First-principles data

Boltzmann equation in r²SCAN gives Al6MoO12 [R-3] a share of the lattice thermal conductivity that is tunnelling between modes at 300 K by the Boltzmann equation in r2SCAN of 18.35 %, a ratio of the best direction's lattice thermal conductivity to the worst's at 300 K by the Boltzmann equation in r2SCAN of 1.11, a lattice thermal conductivity in its worst direction at 300 K by the Boltzmann equation in r2SCAN of 6.14 W/(m K), a mean width of the phonons, as a share of their frequency, at 300 K by the Boltzmann equation in r2SCAN of 2.73 % and a mean lattice thermal conductivity in r2SCAN at 300 K of 6.37 W/(m K).

Boltzmann equation in r²SCAN predicts that orthorhombic AlLa3MgO8Sr [Amm2] has a share of the lattice thermal conductivity that is tunnelling between modes at 300 K by the Boltzmann equation in r2SCAN of 27.82 %, a ratio of the best direction's lattice thermal conductivity to the worst's at 300 K by the Boltzmann equation in r2SCAN of 1.34, a lattice thermal conductivity in its worst direction at 300 K by the Boltzmann equation in r2SCAN of 2.05 W/(m K), a mean width of the phonons, as a share of their frequency, at 300 K by the Boltzmann equation in r2SCAN of 7.49 % and a mean lattice thermal conductivity in r2SCAN at 300 K of 2.49 W/(m K).

Boltzmann equation in r²SCAN+rVV10 gives orthorhombic ordered MgTe0.75S0.25 [Pmm2] a share of the lattice thermal conductivity that is tunnelling between modes at 300 K by the Boltzmann equation in r2SCAN of 0.94 %, a ratio of the best direction's lattice thermal conductivity to the worst's at 300 K by the Boltzmann equation in r2SCAN of 1.37, a lattice thermal conductivity in r2SCAN with dispersion forces at 300 K in the worst direction of 7.00 W/(m K), a mean width of the phonons, as a share of their frequency, at 300 K by the Boltzmann equation in r2SCAN of 0.87 % and a mean lattice thermal conductivity at 300 K by the Boltzmann equation in r2SCAN of 7.91 W/(m K).

Boltzmann equation in r²SCAN+rVV10 gives chalcopyrite zinc silicon arsenide a share of the lattice thermal conductivity that is tunnelling between modes at 300 K by the Boltzmann equation in r2SCAN of 0.71 %, a ratio of the best direction's lattice thermal conductivity to the worst's at 300 K by the Boltzmann equation in r2SCAN of 1.11, a lattice thermal conductivity in its worst direction at 300 K by the Boltzmann equation in r2SCAN of 21.35 W/(m K), a mean width of the phonons, as a share of their frequency, at 300 K by the Boltzmann equation in r2SCAN of 0.44 % and a mean lattice thermal conductivity at 300 K by the Boltzmann equation in r2SCAN of 22.85 W/(m K). In experiments on it, the thermal conductivity is 14 W/(m K) (300 K).

Boltzmann equation in r²SCAN predicts that kyanite (Al2O5Si) has a share of the lattice thermal conductivity that is tunnelling between modes at 300 K by the Boltzmann equation in r2SCAN of 3.57 %, a ratio of the best direction's lattice thermal conductivity to the worst's at 300 K by the Boltzmann equation in r2SCAN of 1.24, a lattice thermal conductivity in its worst direction at 300 K by the Boltzmann equation in r2SCAN of 21.49 W/(m K), a mean width of the phonons, as a share of their frequency, at 300 K by the Boltzmann equation in r2SCAN of 0.77 %, a mean lattice thermal conductivity at 300 K by the Boltzmann equation in r2SCAN of 23.46 W/(m K) and a mean lattice thermal conductivity in r2SCAN at 300 K in grains of 20 nm of 6.74 W/(m K). When Al2O5Si (P-1) is measured, the thermal conductivity is 14.1 W/(m K) (kyanite, 298 K, mean over directions, natural).

Boltzmann equation in r²SCAN predicts that monoclinic O4S2Sc4Se [Pc] has a share of the lattice thermal conductivity that is tunnelling between modes at 300 K by the Boltzmann equation in r2SCAN of 13.71 %, a ratio of the best direction's lattice thermal conductivity to the worst's at 300 K by the Boltzmann equation in r2SCAN of 3.89, a lattice thermal conductivity in its worst direction at 300 K by the Boltzmann equation in r2SCAN of 1.86 W/(m K), a mean width of the phonons, as a share of their frequency, in r2SCAN at 300 K of 1.9 % and a mean lattice thermal conductivity in r2SCAN at 300 K of 4.49 W/(m K).

Boltzmann equation in r²SCAN gives monoclinic calcium pentafluoroaluminate [P21/c] a share of the lattice thermal conductivity that is tunnelling between modes at 300 K by the Boltzmann equation in r2SCAN of 26.95 %, a ratio of the best direction's lattice thermal conductivity to the worst's at 300 K by the Boltzmann equation in r2SCAN of 1.72, a lattice thermal conductivity in its worst direction at 300 K by the Boltzmann equation in r2SCAN of 2.05 W/(m K), a mean width of the phonons, as a share of their frequency, at 300 K by the Boltzmann equation in r2SCAN of 3.96 % and a mean lattice thermal conductivity in r2SCAN at 300 K of 2.69 W/(m K).

Boltzmann equation in r²SCAN predicts that rhombohedral Al2C3N6 [R-3c] has a share of the lattice thermal conductivity that is tunnelling between modes at 300 K by the Boltzmann equation in r2SCAN of 4.88 %, a ratio of the best direction's lattice thermal conductivity to the worst's at 300 K by the Boltzmann equation in r2SCAN of 1.50, a lattice thermal conductivity in its worst direction at 300 K by the Boltzmann equation in r2SCAN of 12.31 W/(m K), a mean width of the phonons, as a share of their frequency, at 300 K by the Boltzmann equation in r2SCAN of 1.14 %, a mean lattice thermal conductivity at 300 K by the Boltzmann equation in r2SCAN of 14.36 W/(m K) and a mean lattice thermal conductivity in r2SCAN at 300 K in grains of 20 nm of 6.5 W/(m K).

Boltzmann equation in r²SCAN predicts that monoclinic CGa3N3Si [Pm] has a share of the lattice thermal conductivity that is tunnelling between modes at 300 K by the Boltzmann equation in r2SCAN of 0.06 %, a ratio of the best direction's lattice thermal conductivity to the worst's at 300 K by the Boltzmann equation in r2SCAN of 1.26, a lattice thermal conductivity in its worst direction at 300 K by the Boltzmann equation in r2SCAN of 120.88 W/(m K), a mean width of the phonons, as a share of their frequency, at 300 K by the Boltzmann equation in r2SCAN of 0.29 % and a mean lattice thermal conductivity in r2SCAN at 300 K of 133.26 W/(m K).

Boltzmann equation in r²SCAN gives GaGe2NaO6 clinopyroxene a share of the lattice thermal conductivity that is tunnelling between modes at 300 K by the Boltzmann equation in r2SCAN of 15.06 %, a ratio of the best direction's lattice thermal conductivity to the worst's at 300 K by the Boltzmann equation in r2SCAN of 1.53, a lattice thermal conductivity in r2SCAN at 300 K in the worst direction of 3.06 W/(m K), a mean width of the phonons, as a share of their frequency, at 300 K by the Boltzmann equation in r2SCAN of 2.97 % and a mean lattice thermal conductivity at 300 K by the Boltzmann equation in r2SCAN of 3.71 W/(m K).

Boltzmann equation in r²SCAN predicts that MnZr2Se4 [C2/m] has a share of the lattice thermal conductivity that is tunnelling between modes at 300 K by the Boltzmann equation in r2SCAN of 4.59 % and a mean width of the phonons, as a share of their frequency, at 300 K by the Boltzmann equation in r2SCAN of 1.83 %.

Boltzmann equation in r²SCAN predicts that Ti3GeO8 [C222] has a share of the lattice thermal conductivity that is tunnelling between modes at 300 K by the Boltzmann equation in r2SCAN of 6.86 %, a ratio of the best direction's lattice thermal conductivity to the worst's at 300 K by the Boltzmann equation in r2SCAN of 1.46, a lattice thermal conductivity in its worst direction at 300 K by the Boltzmann equation in r2SCAN of 8.84 W/(m K), a mean width of the phonons, as a share of their frequency, in r2SCAN at 300 K of 2.6 % and a mean lattice thermal conductivity in r2SCAN at 300 K of 11.51 W/(m K).